Calculated properties

hexagonal InN(11$\bar{2}$0) on a hexagonal MoS$_{2}$(0001) substrate
functional: r²SCAN+rVV10 with HSE06 band edges
valence band offset ΔE$_{v}$ (positive if lower in MoS$_{2}$): 0.0609 eV
conduction band offset ΔE$_{c}$ (positive if lower in MoS$_{2}$): -0.701 eV

Pnma YCuS2(100) on P42/mnm MgH2(110)
functional: r²SCAN+rVV10
work of separation (WoS): 1.03 J/m^2
minimum interfacial distance: 2.29 angstrom
dipole potential step across the interface: 0.373 eV

hexagonal MoS$_{2}$(0001) on an orthorhombic RbO(013) substrate
functional: r²SCAN+rVV10 with HSE06 band edges
valence band offset ΔE$_{v}$ (positive if lower in RbO): -0.401 eV
conduction band offset ΔE$_{c}$ (positive if lower in RbO): -2.45 eV

cubic La(111) on top of hexagonal WSe$_{2}$(0001)
functional: r²SCAN+rVV10
remark: this method failed a lab check: work of separation
work of separation (WoS): 1.13 J/m^2

Pnma YCuS2(100) on I-42d CuInS2(101)
functional: r²SCAN+rVV10 with HSE06 band edges
valence band offset ΔE$_{v}$ (positive if lower in CuInS$_{2}$): -0.511 eV
conduction band offset ΔE$_{c}$ (positive if lower in CuInS$_{2}$): 0.952 eV

rhombohedral PtTe(0001) on top of trigonal CaZn$_{2}$As$_{2}$(0001)
functional: r²SCAN+rVV10
minimum interfacial distance: 2.70 angstrom
dipole potential step across the interface: 0.158 eV

Fe3Ge (space group Pm-3m)
functional: r2SCAN
highest magnetic moment on any atom: 2.73 Bohr magnetons
magnetic polarization J: 1.85 T
modulus of the electron spin polarization P(E$_{F}$): 19 %
magnetic energy difference ΔE = E$_{other}$ − E$_{FM}$ (lowest-energy other order): 157 meV per magnetic atom
measured: ordered moment 2.2 μB (for Fe, by magnetisation measurements), net moment 1.65 μB/atom (by magnetisation measurements)

GaSb/Hg$_{0.0625}$Zn$_{0.9375}$Se$_{0.125}$Te$_{0.875}$ interface, pseudomorphic on GaSb(110)
functional: HSE06 with spin–orbit coupling
remark: this method failed a lab check: barrier for electrons
conduction band offset ΔE$_{c}$ (positive if lower in GaSb): 0.276 eV

cubic PbS(100) on a cubic Sc$_{2}$O$_{3}$(100) substrate
functional: r²SCAN+rVV10 with HSE06 band edges
valence band offset ΔE$_{v}$ (positive if lower in Sc$_{2}$O$_{3}$): 2.89 eV
conduction band offset ΔE$_{c}$ (positive if lower in Sc$_{2}$O$_{3}$): -2.35 eV

zinc-blende BeTe(110) on top of cubic Si(110)
functional: r²SCAN+rVV10
work of separation (WoS): 1.98 J/m^2
minimum interfacial distance: 2.20 angstrom
dipole potential step across the interface: -0.622 eV

Pd(111) on BaO-ended BaZrO3(001) (cubic perovskite structure)
functional: r²SCAN+rVV10 with HSE06 band edges
n-type Schottky barrier height: 2.60 eV

cubic BaO(100) on a tetragonal CuInSe$_{2}$(101) substrate, fit 2
functional: r²SCAN+rVV10 with HSE06 band edges
valence band offset ΔE$_{v}$ (positive if lower in CuInSe$_{2}$): -0.450 eV
conduction band offset ΔE$_{c}$ (positive if lower in CuInSe$_{2}$): 2.04 eV